DFT results

[DFT (LDA)] Heusler Cu2InTi: mean atomic volume = 14.1 A^3/atom [observed: volume 15.05 Å³/atom (diffraction)]
[DFT-r2SCAN] beta′-AuZn: mean atomic volume = 15.6 A^3/atom [observed: volume 15.48 Å³/atom (diffraction)]
[MACE-MPA-0 (machine-learned potential)] Cr3Si-type AuV3: mean atomic volume = 14.6 A^3/atom [observed: AuV3 (Pm-3m): volume 15.57 Å³/atom (diffraction)]
[GFN1-xTB (tight binding)] CGe (space group #166), +2% uniaxial strain parallel to [1-100]: mean atomic volume = 13.1 A^3/atom
[rigid-ion Morse (force field)] Mg3O4Zn (space group #221), -3% biaxial strain parallel to (001): mean atomic volume = 9.1 A^3/atom
[PBE+D3(BJ)] δ-AlHO2 (space group #31), +3% biaxial strain parallel to (001): mean atomic volume = 7.5 A^3/atom [observed: unstrained AlHO2 (Pmn21): volume 7.05 Å³/atom (diffraction)]
[DFT-PBEsol] AlC2Zr (space group #166): mean atomic volume = 11.3 A^3/atom
[MACE-MPA-0 (machine-learned potential)] Co6NbW (space group #187): mean atomic volume = 11.9 A^3/atom
[DFT-PBEsol] NWZr (space group #129): mean atomic volume = 14.2 A^3/atom
[SCAN] AlGaP2 (space group #156), pressure: 8 GPa: mean atomic volume = 19.0 A^3/atom
[DFT-PBEsol] 2H-SiC (space group P63mc), -1.5% biaxial strain in the (10-10) plane: mean atomic volume = 10.1 A^3/atom [observed: unstrained SiC (P63mc): volume 10.34 Å³/atom (diffraction)]
[DFT-r2SCAN] rock salt LaTe, pressure: 3 GPa: mean atomic volume = 32.7 A^3/atom [observed: LaTe (Fm-3m) at ambient pressure: volume 33.11 Å³/atom (diffraction)]